DFT results

With PBEsol, we obtain for ordered Cd0.25Hg0.75Se0.5Te0.5 [No. 6] (biaxially strained by -3.6% in the (001) plane) an atomic volume of 30.3 Å3/atom.
With r2SCAN, we obtain for PtCo3V2Si2 [Pm] an average distance from the V site to its 8 nearest neighbors of 2.505 Å.
Calculations on CsAgMoS4 [No. 216] with HSEsol yield a calculated bandgap of 2.59 eV.
With r2SCAN+D3(BJ), we obtain for Zr5Al2C3 [No. 166] (biaxially strained by +1.6% in the (11-20) plane) an electronic density of states near the Fermi level (within about 0.2 eV) of 0.271 states/eV per atom.
With rev-vdW-DF2, we obtain for SnReS2Se2 [No. 156] an electronic density of states near the Fermi level (within about 0.2 eV) of 0.504 states/eV per atom.
With r2SCAN+rVV10, we obtain for Pb2NbZrO6 [Fm-3m] (+1.5% uniaxial strain along [110]) a calculated bandgap of 0.00 eV.
Calculations on ordered Si0.3125Ge0.6875 [No. 156] with r2SCAN yield a formation energy per atom of 0.03 eV/atom.
Calculations on CdHg2Te3 [No. 5] (+1.5% uniaxial strain parallel to [100]) with PBE (remark: doubtful) yield an ε∞ (isotropic average) of 11.96 and a n∞ (orientational average) of 3.458.
With MACE-MPA-0 (machine-learned potential), we obtain for CoNiSn2 [No. 25] (remark: doubtful: it relaxed to a cell whose proportions differ from the given one's by over 8%; without LO-TO splitting) a highest optical phonon frequency at Γ of 215 1/cm.
Calculations on CoGe [Pm-3m] (on the lattice of RuGe) with PBEsol (remark: doubtful) yield an electronic density of states near the Fermi level (within about 0.2 eV) of 0.524 states/eV per atom and a spin polarization P close to the Fermi level of -1.74 %.
With r2SCAN, we obtain for Al3Ga3WO12 [No. 146] an atomic volume of 9.6 Å3/atom.
Calculations on ZrPtSi [No. 62] with PBE yield an atomic volume of 16.6 Å3/atom. Measurements on it find a volume of 16.17 Å³/atom (295 K, diffraction).
Calculations on BiGaO3 [No. 12] with PET-OMat-S (machine-learned potential) yield an atomic volume of 13.8 Å3/atom.
Calculations on ordered Hf0.75Zr0.25Se2 [No. 12] with r2SCAN+D3(BJ) yield an atomic volume of 25.2 Å3/atom.
With PET-OMat-S (machine-learned potential), we obtain for PtPdAuCd [No. 10] (biaxially strained by -1.5% in the (001) plane) an atomic volume of 16.8 Å3/atom.
Calculations on VSnS4 [No. 164] (uniaxial [1-100] strain of +1%, laterally clamped) with PBE+D3(BJ) yield a net magnetization of 0.17 μ_B/atom.
With LDA, we obtain for diamond cubic Si [No. 227] a G_Hill of 65.84 GPa, a Hill-averaged Young's modulus of 161.0 GPa, an elastic modulus C11 of 164.0 GPa, an elastic modulus C12 of 63.12 GPa and an elastic modulus C44 of 78.71 GPa. As measured, it has a shear modulus of 66.5 GPa, a Young's modulus of 160 GPa (300 K, nominal value), a C11 of 165.8 GPa (single crystal, 300 K), a C12 of 63.9 GPa (diamond, 300 K) and a C44 of 80 GPa (cubic, single crystal, 298 K, adiabatic).
With LDA, we obtain for a 2D form of GeSb2SeTe3 (uniaxial ε = +0.5% along the shortest lattice translation) (remark: doubtful: the k-points may have missed a band edge, or a crossing of bands) a calculated bandgap of 0.24 eV.
With PBE+U, we obtain for Li2CoMn3O8 [No. 160] a net magnetization of 0.43 μ_B/atom.
Calculations on a 2D form of SrZrTe6 (in-plane εxx = εyy = +3.6%) with r2SCAN yield an electronic density of states near the Fermi level (within about 0.2 eV) of 0.451 states/eV per atom.
Calculations on CoAg [P-6m2] with PBE (remark: doubtful) yield an electronic density of states near the Fermi level (within about 0.2 eV) of 0.983 states/eV per atom.
With PW91, we obtain for MoCrB8 [C2/m] (at 9 GPa) an electronic density of states near the Fermi level (within about 0.2 eV) of 0.097 states/eV per atom.
With PBE, we obtain for BaSnHf2O6 [No. 121] a ρ of 8.198 g cm⁻³, a ⟨dNN⟩ of 2.222 Å, a unit-cell edge length a of 5.855 Å, a unit-cell parameter c of 8.379 Å and an average distance from the Sn site to its 12 nearest neighbors of 2.942 Å.
With PET-MAD-S 1.6 (machine-learned potential), we obtain for ordered Na0.75Li0.25I [No. 166] a G_Hill of 11.34 GPa, a Hill-averaged Young's modulus of 28.45 GPa, an elastic modulus C11 of 32.90 GPa, an elastic modulus C12 of 12.27 GPa, an elastic modulus C13 of 12.39 GPa and an elastic modulus C33 of 33.49 GPa.
With SevenNet-0+D3(BJ) (machine-learned potential), we obtain for β-Sn3N4 a frequency of the lowest Γ-point optical mode (negative values denote imaginary frequencies) of 55.96 1/cm.
Calculations on Tl2LiBiCl6 [No. 123] with PBE yield an electron band mass of 0.20 m_e.
Calculations on YAl2BN4 [Cm] (at 6 GPa) with mBJ yield a calculated bandgap of 2.63 eV.
Calculations on ZrMoS4 [No. 187] (biaxially strained by -0.8% in the (0001) plane) with GFN1-xTB (tight binding) (remark: doubtful: it relaxed to a cell whose proportions differ from the given one's by over 8%; without LO-TO splitting) yield a highest optical phonon frequency at Γ of 372 1/cm.
Calculations on HfTiO4 [P21/m] with PBEsol yield an atomic volume of 10.5 Å3/atom.
Calculations on Lu2O3 [Ia-3] with PBE yield a calculated bandgap of 3.52 eV. In experiments on Lu2O3 (Ia-3), the band gap is 5.8 eV (cubic).
Calculations on Ta2Mo2Co11Ni [Amm2] (-2.25% biaxial strain in the (001) plane) with PBEsol yield a net magnetization of 0.11 μ_B/atom.
Calculations on Pb2NiMoO6 [No. 225] with PBE (remark: doubtful: it includes the strain energy of another functional's geometry) yield a formation energy per atom of -1.31 eV/atom.